First-principles data

| compound | symmetry | system | lab value | theory | remark | result |
|---|---|---|---|---|---|---|
| WAl3 | Pmm2 | - | - | WC+SOC | - | density of states N(E) averaged over approximately E_F ± 0.2 eV 0.352 states/eV per atom; average v_F 5.053 10⁵ m/s |
| CaCdGe | P4/nmm | keeping the CaMgGe lattice | - | WC | - | density of states N(E) averaged over approximately E_F ± 0.2 eV 0.216 states/eV per atom |
| CrP | Cmcm | - | - | r2SCAN | without LO-TO splitting | highest phonon wavenumber at q = 0 (without LO–TO splitting) 512 cm-1 |
| LiAu2SbS4 | I-4 | - | - | SOGGA11 | without LO-TO splitting | highest phonon wavenumber at q = 0 (without LO–TO splitting) 341 cm-1 |
| LaHg3Al | I4mm | +1% biaxial strain parallel to (001) | - | v2-sregTM | - | density of states N(E) averaged over approximately E_F ± 0.2 eV 0.426 states/eV per atom |
| Pd2B | P63/mmc | - | - | SCAN | - | density of states N(E) averaged over approximately E_F ± 0.2 eV 0.524 states/eV per atom |
| WS2 | R-3m | - | - | HSE06+D3(BJ) | - | density of states N(E) averaged over approximately E_F ± 0.4 eV 0.269 states/eV per atom; highest zone-center phonon frequency of the computed cell 409.9 cm-1 |
| FeRh3Al2 | P4/mmm | under uniaxial strain of +3% in the [100] direction | - | HSE06 | - | volume per atom 13.4 Å3/atom |
| Ba2ReH7 | Cm | +1.6% (001) biaxial strain, out-of-plane dimension fixed | - | PBEsol | - | theoretical direct gap E_g,dir 1.555 eV |
| GeSi8C | R3m | P = 4 GPa | - | revTPSS | - | density of states N(E) averaged over approximately E_F ± 0.2 eV 0.080 states/eV per atom |
| HfRu2P2 | I4/mmm | - | - | PBEsol | - | basal-plane resistivity scaling figure of merit (ρ_0λ) 15.10 10⁻¹⁶ Ω m²; product of resistivity and electron mean free path along the c direction 9.656 10⁻¹⁶ Ω m²; polycrystalline Poisson's ratio ν (Hill average) 0.324; polycrystalline longitudinal sound velocity 5.942 km s⁻¹; shear sound speed (polycrystalline) 3.033 km s⁻¹; Debye temperature (elastic) 416.9 K |
| m-LaNbO4 | - | -1% biaxial strain parallel to (010) | unstrained LaNbO4 (C2/c): volume 13.85 Å³/atom (diffraction) | PET-OMAD-S (machine-learned potential) | - | volume per atom 13.9 Å3/atom |
| Al4NP2As | Pmm2 | - | - | PET-MAD-S 1.6 (machine-learned potential) | - | heat of formation -0.69 eV/atom |
| Hf2NbSb | P4/mmm | - | - | rSCAN | doubtful: it includes the strain energy of another functional's geometry | heat of formation -0.39 eV/atom |
| Mn2AuGe | P4/mmm | - | - | HSE06 | - | compression modulus 81 GPa |
| Pt5Cu4 | I4/mmm | - | - | HSE06 | - | density of states N(E) averaged over approximately E_F ± 0.2 eV 0.452 states/eV per atom |
| HfRuI6 | P-31m | -0.75% biaxial strain parallel to (0001) | - | HSE06+D3 | without LO-TO splitting | highest phonon wavenumber at q = 0 (without LO–TO splitting) 208 cm-1 |
| La2CoSi | R3m | - | - | r2SCAN | - | density of states N(E) averaged over approximately E_F ± 0.2 eV 0.950 states/eV per atom; average v_F 2.413 10⁵ m/s |
| LiMgBi | R-3m | - | - | PBEsol | - | crystal density 5.177 g/cm³; average nearest-neighbor distance ⟨d_NN⟩ 2.904 Å; unit cell dimension a 4.772 Å; c-axis length 23.45 Å; ⟨d_NN⟩ (Li site, 10-fold coordination) 3.188 Å |
| CsRb2GaF6 | P-1 | - | - | WC | doubtful: it includes the strain energy of another functional's geometry | ΔH_mix relative to Rb3GaF6 (P-1) and Cs3GaF6 (P-1) 16.11 meV per atom |
| Ge3Sc2SeTe5 | R3m | - | - | rVV10 | - | compression modulus 32 GPa |
| scheelite-type SrMoO4 | - | +1.5% biaxial strain parallel to (001) | - | HSE06 | - | theoretical energy band gap 5.24 eV |
| wurtzite InN | P63mc | -3% biaxial strain parallel to (10-10) | unstrained InN (wurtzite, P63mc): band gap 0.7 eV (298 K, approximate) | r2SCAN | doubtful: the gap is so narrow that the bands may be crossed or inverted | theoretical direct gap E_g,dir 0.094 eV |
| Ba4MgS5 | R-3m | - | - | PBEsol | - | hole effective mass m_h* harmonically averaged over directions 0.670 m0; G_Hill 22.11 GPa; VRH-averaged elastic modulus E 57.80 GPa; elastic stiffness coefficient c11 70.17 GPa; elastic stiffness coefficient c12 39.66 GPa |
| elpasolite Cs2KScCl6 | Fm-3m | - | - | TPSS | - | theoretical direct gap E_g,dir 4.269 eV |
| LiNb3O8 | Cm | - | - | optB86b-vdW | doubtful | electron effective mass m* 2.90 m0 |
| TaCo2Al | Fm-3m | -2.25% biaxial strain in the (001) plane, other dimensions held | - | PBEsol+DMFT | - | max. long-lived d moment (PM state) 0.437 μB; instantaneous d-shell moment (maximum over sites) 1.435 μB; quasiparticle mass enhancement 1/Z 1.765 |
| RbLiS | F-43m | - | - | PBEsol | - | crystal density 2.397 g/cm³; average nearest-neighbor distance ⟨d_NN⟩ 3.037 Å; unit cell dimension a 7.013 Å; ⟨d_NN⟩ (Li site, 4-fold coordination) 3.037 Å |
| CsLiGeF6 | P312 | -3% biaxial strain in the (0001) plane | - | HSE06 | - | volume per atom 16.4 Å3/atom |
| AgCuMgSnTe4 | I-4 | under uniaxial strain of +1% in the [001] direction | - | LDA | - | E_strain 0.375 meV per atom; uniaxial stress (+ tensile, − compressive) 0.310 GPa |
| Co8RhPt | P4/m | - | - | PBEsol | - | ΔH_mix relative to Co4Pt (I4/m) and Co4Rh (I4/m) 0.558 meV per atom; polycrystalline Poisson's ratio ν (Hill average) 0.309; polycrystalline longitudinal sound velocity 5.833 km s⁻¹; shear sound speed (polycrystalline) 3.064 km s⁻¹; Debye temperature (elastic) 454.0 K |
| SeOCl2 | P21/m | - | - | rVV10 | - | lowest zone-centre optic mode frequency (negative when imaginary) 39.26 cm-1 |